Q: What does PET-OMAD-S (machine-learned potential) give for α-Ti in P63/mmc ((0001) plane strained biaxially by -1.2%)?
A: The mean atomic volume is 16 Å³/atom.
As measured, unstrained Ti (P63/mmc) has a volume of 17.66 Å³/atom (diffraction).

Task: estimate the PBEsol result for NaNGeO in R3m.
Answer: electron band mass 0.28 m0